| Formula | Symmetry | Method | Mean atomic volume [Å^3/atom] | experiment |
|---|---|---|---|---|
| monoclinic RbMo2Br4Cl3 | P2/c | r²SCAN+rVV10 | 27.6 | - |
| K3Au5In | Imma | GGA-PBE | 27.0 | volume = 25.80 Å³/atom (293 K, diffraction) |
| TlAs4O6I | P6/mmm | r²SCAN+rVV10 | 18.4 | - |
| cubic BaCu3S3 | Pm-3n | r²SCAN | 19.3 | - |
| cubic Laves phase YCo2 | Fd-3m | r²SCAN | 15.4 | volume = 15.65 Å³/atom (diffraction) |
| triclinic OsGa2As6 | P-1 | r²SCAN | 20.2 | - |
| orthorhombic KAgTe | Cmme | r²SCAN | 39.0 | - |
| tetragonal lead titanate | P4_122 | GGA-PBE | 12.9 | PbTiO3 (P4mm): volume = 12.68 Å³/atom (298 K, diffraction) |
| BaSi2O4S | F-43m | HSE | 13.4 | - |
| LiBaP3O9 | R3 | r²SCAN | 14.8 | - |
| tetragonal CuInSiS4 | I-4 | r²SCAN | 21.8 | - |
| monoclinic Co2(CN2)3 | C2/m | r²SCAN+rVV10 | 9.6 | - |
| C14 Laves phase GdOs2 | - | r²SCAN | 18.1 | volume = 18.05 Å³/atom (diffraction) |
| trirutile LiNiFeF6 | P4_2nm | GGA-PBE | 11.3 | - |
| trigonal silver iodide | P-3m1 | r²SCAN+rVV10 | 31.9 | AgI (P6mm): volume = 34.45 Å³/atom (diffraction) |
| orthorhombic BaTi2N2Se2 | Immm | r²SCAN | 18.5 | - |
| Rb2Te | I41/amd | r²SCAN+rVV10 | 71.8 | - |
| cubic RaZrS3 | Pm-3m | r²SCAN+rVV10 | 25.6 | - |
| rhombohedral PdPtTe2 | R3m | r²SCAN+rVV10 | 22.8 | - |
| tetragonal KNiCrF6 | P4/nmm | GGA-PBE | 13.9 | - |
| orthorhombic KAlPoTe | I2_12_12_1 | HSEsol | 36.7 | - |
| TbPd4Cd3 | Im-3m | r²SCAN | 17.9 | - |
| orthorhombic NaGaTi2O6 | Pmm2 | r²SCAN | 12.8 | - |
| rhombohedral Co9Ga8Ge2 | R-3m | r²SCAN | 12.1 | - |
| monoclinic CsAlSe2 | C2/c | r²SCAN | 34.8 | - |
| orthorhombic strontium lutetium oxide | Cmcm | HSE | 14.2 | - |
| tetragonal Th3Ni2PtP4 | I-42d | r²SCAN | 19.2 | - |
| CsRb2KS4 | P31m | r²SCAN+rVV10 | 34.2 | - |
| orthorhombic bismuth selenobromide | Pnma | r²SCAN+D4 | 30.3 | - |
| trigonal Li2Mg3CuAs3 | P3m1 | r²SCAN | 18.9 | - |
| rhombohedral Sr2Rh3Ag | R-3m | GGA-PBEsol | 19.2 | - |
| rhombohedral SrBe2(PO4)2 | R3 | r²SCAN | 12.8 | - |